Calculated properties

compound & symmetry & system & theory & remark & result & experiment \\
\hline
dhcp Pd & P63/mmc & +0.8% uniaxial strain along [11-20] & PBEsol & - & mean density of states in a window of roughly ±0.2 eV centred on E_F 2.157 states/eV per atom; mean magnitude of the group velocity on the Fermi surface 2.384 10⁵ m/s; strain energy E_s 0.417 meV/atom; σ_uniaxial (tensile > 0) 1.014 GPa & - \\
hexagonal close-packed Ni & - & shear strain of +4.5% between the [1-100] and [11-20] directions & r²SCAN & - & mean nearest-neighbour distance 2.396 Å; shortest center-to-vertex distance in the Ni coordination polyhedron 2.396 Å; distance from nickel to the furthest atom in its first coordination sphere 2.491 Å & - \\
CTiZr & P-62m, no. 189 & - & PBEsol & - & atomic volume 13.0 Å3/atom & - \\
Al₃As₂P & Imm2, no. 44 & - & r²SCAN & - & calculated band gap 1.78 eV & - \\
CaMgSi2P4 & I-4 & - & LDA & doubtful: it includes the strain energy of another functional's geometry & alloy formation enthalpy from the I-42d parent compounds MgSiP₂ and CaSiP₂ 46.06 meV/atom & - \\
Al₂Au₂CaSr & P-3m1, no. 164 & - & BEEF-vdW & - & formation energy -0.56 eV per atom & - \\
CaCu₃ & R-3m, no. 166 & - & LDA & - & mean density of states in a window of roughly ±0.2 eV centred on E_F 0.400 states/eV per atom; mean magnitude of the group velocity on the Fermi surface 7.220 10⁵ m/s & - \\
AsO₆SbSc₂ & R3m, no. 160 & under biaxial strain of -1.6% in the (10-10) plane & HSE06 & - & lowest q = 0 optical phonon frequency ν_opt (minus sign if imaginary) 71.84 cm-1 & - \\
GaIn₃Sb₄ & I-42m, no. 121 & - & PBEsol & - & G_H 22.79 GPa; E_Hill 58.44 GPa; C11 65.35 GPa; C12 34.38 GPa; C13 34.49 GPa; C33 65.10 GPa & - \\
Ag₇Ni & Fm-3m, no. 225 & - & LDA & - & formation energy 0.09 eV per atom & - \\
NbRu₆Ta & P4/mmm, no. 123 & - & PET-OMAD-S (machine-learned potential) & - & C44 160.8 GPa; Poisson's ratio (Voigt–Reuss–Hill average) 0.311; polycrystalline longitudinal sound velocity 5.872 km s⁻¹; polycrystalline shear wave velocity 3.075 km s⁻¹; Debye temperature from elastic constants 422.2 K & - \\
Au₂RuY₃ & P4/mmm, no. 123 & - & SevenNet-0 (machine-learned potential) & - & C44 21.52 GPa; Poisson's ratio (Voigt–Reuss–Hill average) 0.396; polycrystalline longitudinal sound velocity 3.704 km s⁻¹; polycrystalline shear wave velocity 1.538 km s⁻¹; Debye temperature from elastic constants 184.0 K & - \\
wurtzite BP & - & -2.4% axial strain in the [0001] direction & SOGGA11 & - & lowest q = 0 optical phonon frequency ν_opt (minus sign if imaginary) 192.4 cm-1; average electronic part of the relative permittivity 9.479; directionally averaged long-wavelength refractive index 3.079; birefringence Δn (n_e − n_o) 0.033 & unstrained BP (F-43m): refractive index = 2.98 (single crystal, Brewster angle at 778 nm); unstrained BP (zinc-blende, F-43m): electronic permittivity = 8.2 \\
AsGa₄NP₂ & R3m, no. 160 & - & r²SCAN & - & formation energy -0.31 eV per atom & - \\
Cd₂GaNaO₄ & I-42m, no. 121 & - & r²SCAN & - & average electron effective mass 0.23 m_e & - \\
MgO & - & - & PBEsol+D3(BJ) & - & atomic volume 9.3 Å3/atom & volume = 9.35 Å³/atom (300 K, diffraction) \\